{"formula": "cubic nickel diselenide", "sg": "Pa-3, cubic", "case": "+1.5% biaxial strain in the (111) plane", "xc": "DFT (PBEsol)", "atomic volume [A^3/atom]": 16.8, "experiment": "unstrained NiSe2 (Pa-3): volume = 17.67 Å³/atom (diffraction)"}
{"formula": "orthorhombic MoWN2", "sg": "Imm2, orthorhombic", "case": "-0.5% uniaxial strain along [100]", "xc": "r2SCAN meta-GGA", "atomic volume [A^3/atom]": 10.1}